formula, symmetry, case, observed, functional, remark, result
germanium diselenide, "I-42d, No. 122", -, "a = 5.731, c = 9.691 Å (powder X-ray diffraction); GeSe2 (orthorhombic): density = 4.345 g/cm³", GGA-PBE, -, lattice constant a 6.042 Å; lattice constant c 9.651 Å; density 4.347 g/cm³; mean distance to the nearest neighbour 2.402 Å; shortest distance from Se to its first shell of neighbours 2.402 Å; longest distance from Se to its first shell of neighbours 2.402 Å
gallium(III) arsenide, -, "+2% biaxial strain in (001), no Poisson relaxation", -, SevenNet-0 (machine-learned potential), -, lowest optical phonon at the zone centre (negative if imaginary) 207.1 cm⁻¹
barium vanadium chromium oxide Ba2VCrO6, "P4/mmm, No. 123", -, -, CHGNet 0.3.0 (machine-learned potential), -, elastic constant C44 77.25 GPa; Poisson's ratio (Hill average) 0.287; longitudinal speed of sound in a polycrystal 5.965 km/s; transverse speed of sound in a polycrystal 3.258 km/s; elastic Debye temperature 461.2 K
Hf2GeSiO8, Cmmm, -, -, DFT-LDA, -, electron effective mass 0.39 m_e
Mn, I4/mmm, at 6 GPa, -, GGA-PBEsol, doubtful, enthalpy relative to the bcc structure -84.87 meV/atom
Na2TaNbO6, Fm-3m, -, -, AM05, -, theoretical band gap 1.93 eV
Ge2Si3, "Imm2, No. 44", -, -, r²SCAN, -, hole mass (harmonic mean over directions) 0.179 m_e
Ni2NCl, "P-4m2, No. 115", -, -, PET-OMat-S (machine-learned potential), -, bulk modulus 78 GPa
HgZn2SeTe2, P3m1, -3.6% biaxial strain in the (0001) plane, -, r²SCAN, -, "energy relative to the unstrained cell 22.44 meV/atom; mean in-plane stress, positive in tension -3.519 GPa"
barium lanthanum niobium oxide Ba2LaNbO6, "Fm-3m, No. 225", using the Ba2LuNbO6 cell parameters, -, GGA-PBE, -, Poisson's ratio (Hill average) 0.342; longitudinal speed of sound in a polycrystal 6.581 km/s; transverse speed of sound in a polycrystal 3.229 km/s; elastic Debye temperature 437.9 K
SnGeSi2O8, "P3, No. 143", (0001)-plane biaxial strain: +2.4%, -, GLLB-SC, -, electron effective mass 0.75 m_e
manganese titanium tin oxide MnTi2SnO6, "R3, No. 146", -, -, r²SCAN, -, magnetic moment 0.50 μB/atom